Calculated properties

According to HSE, trechmannite (AgAsS₂) has a calculated direct gap Eg^dir of 2.34 eV. In the lab, AgAsS2 (phase not stated) shows a smallest direct gap of 2.14 eV (293 K, photoconductivity spectral maximum). At the r²SCAN level, zinc(II) selenide shows a calculated direct gap Eg^dir of 1.85 eV. In experiments on it, the band gap is 2.67 eV (cubic, 300 K). According to r²SCAN, As₂CuSmZn (space group P3m1) (remark: 4f levels left out) has a calculated direct gap Eg^dir of 0.64 eV and a calculated band gap with SOC of 0.00 eV. According to HSE, lead zirconium oxide (space group I4/m) has a calculated direct gap Eg^dir of 3.38 eV. At the HSE level, nickel(II) hexacyanoplatinate(IV) (space group Fm3̄m) shows a calculated direct gap Eg^dir of 6.13 eV. According to HSE, ordered Cd₀.₅Zn₀.₅S (space group P4̄m2) has a calculated direct gap Eg^dir of 2.52 eV, a mass density of 4.45 g/cm³ and a ΔE vs. competing phases of 18 meV atom⁻¹. At the HSE06+D3 level, Ag₂HgSe₃SnTe (space group P1) shows a calculated direct gap Eg^dir of 0.65 eV, a calculated band gap with SOC of 0.53 eV, a mass density of 6.64 g/cm³ and a ΔE vs. competing phases of 40 meV atom⁻¹. At the r²SCAN level, NiO₄V (space group C2/c) shows a calculated direct gap Eg^dir of 0.72 eV. According to HSE, Cu2HgSiSe2S2 (space group C2) has a calculated direct gap Eg^dir of 1.21 eV. At the r²SCAN+rVV10 level, CdK₂O₄Sn (space group Pmn2₁) shows a calculated direct gap Eg^dir of 2.10 eV. At the HSE level, Be₂Te₃Zn (space group Cc) shows a calculated direct gap Eg^dir of 3.11 eV and a calculated band gap with SOC of 2.43 eV. At the HSE level, Ca₄N₄Ti (space group P1̄) shows a calculated direct gap Eg^dir of 2.63 eV, a mass density of 3.12 g/cm³ and a ΔE vs. competing phases of -52 meV atom⁻¹. At the HSE level, Ba5Cr5O14 (space group P-3m1) shows a calculated direct gap Eg^dir of 1.98 eV, a mass density of 5.74 g/cm³ and a ΔE vs. competing phases of 7 meV atom⁻¹. At the HSE level, Cs₂Pb₂Te₃ (space group I2₁3) shows a calculated direct gap Eg^dir of 1.70 eV. At the HSE level, CuInMg₂S₄ (space group Pmn2₁) shows a calculated direct gap Eg^dir of 2.50 eV, a mass density of 3.33 g/cm³ and a ΔE vs. competing phases of 16 meV atom⁻¹. According to HSE, pyrochlore terbium tin oxide (remark: 4f levels left out) has a calculated direct gap Eg^dir of 4.54 eV and a calculated band gap with SOC of 4.53 eV. At the r²SCAN+U level, Ni₂O₈P₂Sr (space group P1̄) shows a calculated direct gap Eg^dir of 3.70 eV and a calculated band gap with SOC of 3.69 eV. At the HSE06+D3 level, Bi2SnTe4 (space group R-3m) shows a calculated direct gap Eg^dir of 0.61 eV, a calculated band gap with SOC of 0.06 eV, a mass density of 7.79 g/cm³ and a ΔE vs. competing phases of 0 meV atom⁻¹. Measurements on Bi2SnTe4 (R-3m) find a density of 7.49 g/cm³ (trigonal, calculated from lattice parameters). According to HSE, germanium(II) sulfide (space group Cmcm) has a calculated direct gap Eg^dir of 0.57 eV and a calculated band gap with SOC of 0.37 eV. Experimentally, GeS (Pnma) has a smallest direct gap of 1.6 eV (single crystal, room-temperature absorption). Experimentally, GeS (orthorhombic, Pnma) has a band gap of 1.74 eV (4.2 K). According to HSE, barium trisulfide (space group P4̄2₁m) has a calculated direct gap Eg^dir of 2.49 eV, a calculated band gap with SOC of 2.46 eV, a mass density of 3.86 g/cm³ and a ΔE vs. competing phases of 3 meV atom⁻¹. As measured, it has a density of 3.94 g/cm³ (single crystal, X-ray density, X-ray diffraction). As measured, BaS3 (P-421m) has an optical gap of 2.6 eV (give or take 0.1, at room temperature, from a Tauc plot of transmittance, on a polycrystalline film). At the HSE level, AgTe₂Y (space group C2/m) shows a calculated direct gap Eg^dir of 1.64 eV and a calculated band gap with SOC of 1.23 eV. At the HSE level, B₂Eu₃O₆ (space group C2/c) shows a calculated direct gap Eg^dir of 2.36 eV. At the HSE level, InNb3O9 (space group P21/m) shows a calculated direct gap Eg^dir of 4.13 eV. According to HSE, Ag₂Se₄SiZn (space group Pmn2₁) has a calculated direct gap Eg^dir of 1.58 eV, a calculated band gap with SOC of 1.54 eV, a mass density of 5.31 g/cm³ and a ΔE vs. competing phases of 10 meV atom⁻¹. According to HSE, Li2ZnSnSe4 (space group Pc) has a calculated direct gap Eg^dir of 2.60 eV. Measurements on it find a band gap of 1.87 eV (monoclinic). At the HSE level, BaNbO₆PrSr (space group P2₁) (remark: 4f levels left out) shows a calculated direct gap Eg^dir of 4.74 eV. At the HSE level, As₂STe₂ (space group R3̄m) shows a calculated direct gap Eg^dir of 0.96 eV and a calculated band gap with SOC of 0.71 eV. According to HSE, CaBiScSe4 (space group P2/m) has a calculated direct gap Eg^dir of 1.65 eV and a calculated band gap with SOC of 1.27 eV. At the HSE level, FORb₃ (space group C2/c) shows a calculated direct gap Eg^dir of 1.53 eV. According to HSE06+D3, Ge₄SeSnTe₄ (space group R3m) has a calculated direct gap Eg^dir of 0.77 eV, a calculated band gap with SOC of 0.57 eV, a mass density of 6.32 g/cm³ and a ΔE vs. competing phases of 13 meV atom⁻¹. At the HSE level, pyrochlore samarium dititanate (remark: 4f levels left out) shows a calculated direct gap Eg^dir of 4.49 eV. When Sm2Ti2O7 (Fd-3m) is measured, the band gap is 3.5 eV. At the HSE level, Ba₅Nb₂O₁₀ (space group Cmc2₁) shows a calculated direct gap Eg^dir of 4.22 eV.